Calculated properties

Pb4SnSe2Te3 [C2/m], (010) slab, 4.4 Å thick film
functional: SevenNet-l3i5 (machine-learned potential)
specific surface energy: 0.14 J m-2

diamond (carbon)
functional: MACE-MPA-0 (machine-learned potential)
volume per atom: 5.7 A^3/atom
expt.: volume 5.67 Å³/atom (303 K, diffraction)

LaHfNO2 [I212121], neutral N vacancy, 30-atom cell, from the pure elements
functional: HSE06
remark: doubtful: it includes the strain energy of another functional's geometry
E_f: 4.74 eV

Ti4Ta3VN4 [I4mm]
functional: r²SCAN
density of states N(E) averaged over approximately EF ± 0.4 eV: 0.539 states/eV per atom

VMoCu10 [C2/m]
functional: r²SCAN
remark: doubtful
density of states N(E) averaged over approximately EF ± 0.4 eV: 0.571 states/eV per atom
spin polarization around the Fermi energy: 23.61 %
highest spin magnetic moment among all atomic sites: 2.235 Bohr magnetons

ZrSn2S6 [P-31m], nanosheet, 1 ML
functional: LDA
computed band gap Eg: 0.80 eV

Ga2AlPAs2 [Imm2], (010) surface, 5.9 Å film
functional: HSE06
specific surface energy: 0.73 J m-2

Ti9ZnIn2 [P4/mmm], neutral interstitial oxygen atom, 24-atom supercell, elemental reference states
functional: SevenNet-0 (machine-learned potential)
E_f: -4.87 eV

Cu2CdGeSe4 (copper cadmium germanium selenide) [Pc], substitutional lithium impurity at the cadmium site, 1/4 substitution
functional: r²SCAN
computed largest energy gap near the Fermi level: 0.400 eV
computed HOMO-LUMO energy gap ΔEHL: 0.000 eV
expt.: undoped Cu2CdGeSe4 (α, stannite type, I-42m): band gap 1.29 eV

ZnInGa, (001) film, about 12 Å thick (on the ordered crystal's own axes), with Al for the outermost Ga
functional: HSE06
remark: doubtful
density of states N(E) averaged over approximately EF ± 0.2 eV: 0.306 states/eV per atom

Ag4Cd2Ge2SeSTe6 [Pm]
functional: r²SCAN
formation energy from the elements: -0.24 eV per atom

KIn2ClBr2 [I4/mmm], (110) surface, 12.9 Å film
functional: r²SCAN
ionization energy: 5.16 eV

Zr4SnSe10, neutral selenium vacancy (site 4 of 5) in a sheet, 30-atom supercell, elemental reference states
functional: PBEsol
E_f: 0.96 eV

SnGe6 [Imm2], As substituting for Ge (site 2 of 7), 1 in 24
functional: HSE06
remark: doubtful: it includes the strain energy of another functional's geometry
substitutional energy: 0.65 eV

chalcopyrite copper aluminum disulfide, substitutional molybdenum impurity at the copper site, 1/8 substitution
functional: PBEsol
total magnetization of the cell: 5 Bohr magnetons
highest spin magnetic moment among all atomic sites: 2.697 Bohr magnetons

La4SbSe3 [Pmmm]
functional: vdW-DF2
density of states N(E) averaged over approximately EF ± 0.4 eV: 0.646 states/eV per atom

La4GaSn3 [Pmm2], substitutional silicon impurity at the gallium site, 1/4 substitution
functional: PET-MAD-S 1.6 (machine-learned potential)
substitutional energy: 0.05 eV

VRh8 [I4/mmm], (110) surface, 11.3 Å film
functional: WC
density of states N(E) averaged over approximately EF ± 0.2 eV: 1.351 states/eV per atom

RhPd5 [P4/mmm]
functional: PBEsol
density of states N(E) averaged over approximately EF ± 0.2 eV: 1.976 states/eV per atom

Cu6GaO8 [I4/mmm], substitutional gold impurity at the copper site, 1/12 substitution
functional: r²SCAN
density of states N(E) averaged over approximately EF ± 0.4 eV: 0.419 states/eV per atom

PbSe [P63/mmc], (11-20) surface, 8.4 Å film
functional: BLYP
ionization energy: 4.27 eV

SnGe [P-6m2], neutral interstitial copper atom, 36-atom cell, Ge-rich growth conditions
functional: SevenNet-0 (machine-learned potential)
E_f: 0.77 eV

Mg2ZrIr3 [Cmmm], (010) slab, 13.4 Å thick film
functional: HSE06
computed band gap Eg: 0.00 eV

GaAl4BN6 [P3], neutral gallium vacancy, 72-atom simulation cell
functional: GW (G0W0@r2SCAN)
computed largest energy gap near the Fermi level: 2.921 eV
computed HOMO-LUMO energy gap ΔEHL: 1.624 eV